Q: What does r²SCAN+rVV10 give for trigonal CuI (copper iodide) in P3m1?
A: The V/N is 26.2 Å3/atom.
Experiment gives CuI (F-43m) a volume of 27.74 Å³/atom (diffraction).

Task: estimate the PBE result for vacancy-ordered double perovskite Cs2PdCl6 in Fm-3m.
Answer: V/N 32.7 Å3/atom

Task: estimate the r²SCAN result for hexagonal LiMo3S3 (lithium molybdenum sulfide) in P6_3/m.
Answer: V/N 20.4 Å3/atom

Task: estimate the r²SCAN result for hexagonal Cs2Ti(TeO3)3 in P6_3/m.
Answer: V/N 20.6 Å3/atom

Task: estimate the r²SCAN+U+rVV10 result for orthorhombic Co2CrBr6 (cobalt chromium bromide) in Pnn2.
Answer: V/N 24.5 Å3/atom

Q: What does PBE give for monoclinic CsTl4I5 (cesium thallium iodide) in C2/m?
A: The V/N is 45.8 Å3/atom.

Task: estimate the r²SCAN+rVV10 result for TlCl in P4/nmm.
Answer: V/N 31.3 Å3/atom
Experimentally, TlCl (Pm-3m) has a volume of 29.68 Å³/atom (diffraction).

Q: What does LAK give for orthorhombic K2P3 (potassium phosphide) in Fmmm?
A: The V/N is 28.6 Å3/atom.

Q: What does r²SCAN give for monoclinic Na2Cu2TeO6 in C2/m?
A: The V/N is 12.3 Å3/atom.
As measured, it has a volume of 12.23 Å³/atom (200 K, diffraction).

Task: estimate the PBE result for trigonal Ca-Gd compound Ca2Gd in P-3m1.
Answer: V/N 38.1 Å3/atom

Task: estimate the r²SCAN+rVV10 result for Pb5O4S in P21/m.
Answer: V/N 21.3 Å3/atom

Task: estimate the r²SCAN result for tetragonal KLa(O2)2 in I-42d.
Answer: V/N 17.1 Å3/atom